First-principles data

We ran DFT-PBEsol on ZnCu₃ [#47] and found that its calculated electronic band gap is 0.00 eV.
We ran DFT-r2SCAN on AlBN₂ [#115] and found that its calculated electronic band gap is 3.63 eV.
When Sn₂TiS₄Se₂ [#8] is calculated with rVV10, the calculated electronic band gap is 0.00 eV.
We ran DFT-PBE on a (112̄0)-oriented GaIn₂As₃ surface [#156] (8.5 Å thick film) and found that its calculated electronic band gap is 0.88 eV.
We ran DFT-PBEsol on Zn₂PBr [#156] and found that its calculated electronic band gap is 0.00 eV.
We ran DFT-PBEsol on the (010) surface of RbKRe4As4 [C2/m] (4.0 Å film) and found that its calculated electronic band gap is 0.00 eV.
When a (100)-oriented InSc₃N₄ surface [#139] (11.3 Å thick film) is calculated with DFT-PBEsol, the calculated electronic band gap is 1.21 eV.
We ran LAK on a (100)-oriented HgCd₄S₅ surface [#119] (6.3 Å thick film) and found that its calculated electronic band gap is 1.85 eV.
We ran DFT-HSE06 on a (010)-oriented In₂BrI surface [#38] (11.6 Å thick film) and found that its calculated electronic band gap is 1.73 eV.
We ran HSEsol on the (11-20) surface of NaBeAs [P63/mmc] (5.7 Å film) and found that its calculated electronic band gap is 1.93 eV.
We ran DFT-PBE on a (112̄0)-oriented Sn₂SbCl surface [#166] (9.0 Å thick film) (remark: doubtful: the gap is so narrow that the bands may be crossed or inverted) and found that its calculated electronic band gap is 0.09 eV.
When cubic zinc monoselenide is calculated with PBEsol+D3(BJ), the calculated electronic band gap is 1.06 eV. In experiments on it, the band gap is 2.58 eV (298 K, direct).
We ran DFT-PBE on a (100)-oriented PdPtSi₂ surface [#31] (5.4 Å thick film) and found that its calculated electronic band gap is 0.00 eV.
When a freestanding sheet of boron nitride (BN) [#187] (3-layer-thick film) is calculated with LDA (VWN), the calculated electronic band gap is 4.24 eV. As measured, BN (P-6m2) has an optical gap of 5.83 eV (film, 1 layer, UV-vis absorption).
When a (110)-oriented rutile tin(IV) oxide surface (6.8 Å thick film) is calculated with DFT-r2SCAN, the calculated electronic band gap is 1.57 eV. Experimentally, bulk SnO2 (rutile, P42/mnm) has a band gap of 3.8 eV (powder, UV-vis-NIR diffuse reflectance).
We ran DFT-HSE06 on a (110)-oriented chalcopyrite lithium indium ditelluride surface (4.6 Å thick film) and found that its calculated electronic band gap is 2.45 eV. Experiment gives bulk LiInTe2 (tetragonal, I-42d) a band gap of 1.5 eV (direct).
We ran DFT-PBE on GaAlCu₂S₄ [#82] and found that its calculated electronic band gap is 1.30 eV.
When a (101̄1) surface slab of aluminium diboride (AlB₂) (about 12 Å thick, with magnesium in place of the outermost aluminum) is calculated with DFT-PBEsol, the calculated electronic band gap is 0.00 eV.
We ran DFT-PBE on a (10-10) film of ZnTe (about 11 Å thick, with O for the outermost Te) and found that its calculated electronic band gap is 0.59 eV.
We ran PBE0 on rock-salt lead monoselenide [#225] and found that its calculated electronic band gap is 1.29 eV. Experiment gives it a band gap of 0.27 eV (approximate).
We ran HSE06@PBE on a freestanding sheet of SrSbSe₃ [#148] (2-layer-thick film) and found that its calculated electronic band gap is 2.04 eV.
We ran DFT-PBE on a (100)-oriented MnMgGe surface [#129] (7.8 Å thick film) and found that its calculated electronic band gap is 0.00 eV.
When a (101̄0)-oriented layered hexagonal aluminium nitride surface (5.7 Å thick film) is calculated with HSE06@PBE, the calculated electronic band gap is 2.90 eV. In the lab, bulk AlN (P63mc) shows a band gap of 6.1 eV.
We ran DFT-PBE on a (001)-oriented face-centered cubic titanium surface (16.2 Å thick film) and found that its calculated electronic band gap is 0.00 eV. In experiments on bulk Ti (hexagonal), the band gap is 0 eV (a metal, no gap).
When the (100) surface of Co4Pd3 [C2/m] (10.4 Å film) is calculated with DFT-PBEsol, the calculated electronic band gap is 0.00 eV.
We ran HSE06@PBE on a freestanding sheet of 1T-hafnium(IV) selenide [#164] (3-layer-thick film) and found that its calculated electronic band gap is 1.15 eV. When bulk HfSe2 (CdI2 type, P-3m1) is measured, the band gap is 1.13 eV (indirect, optical absorption).
We ran DFT-HSE06 on a (112̄0)-oriented KCsBr₂ surface [#166] (9.9 Å thick film) and found that its calculated electronic band gap is 4.81 eV.
When a freestanding sheet of bulk Janus 3R-MoSSe (1 monolayer) is calculated with HSE06@PBE, the calculated electronic band gap is 2.26 eV. Experiment gives MoSSe (Janus 1H monolayer, P3m1) an optical gap of 1.75 eV (monolayer, 77 K, photoluminescence).
When a (110)-oriented bcc indium metal surface (16.2 Å thick film) is calculated with DFT-PBEsol, the calculated electronic band gap is 0.00 eV. When bulk In (phase not stated) is measured, the band gap is 0 eV (a metal, no gap).
When AlScGaInO₆ [#8] is calculated with DFT-HSE06, the calculated electronic band gap is 4.50 eV.
When AlGaIn₂N₄ [#156] is calculated with HSE06@PBE, the calculated electronic band gap is 1.54 eV.
We ran DFT-PBE on the (010) surface of CdSb4 [P21/c] (12.1 Å film) (remark: doubtful: the gap is so narrow that the bands may be crossed or inverted) and found that its calculated electronic band gap is 0.12 eV.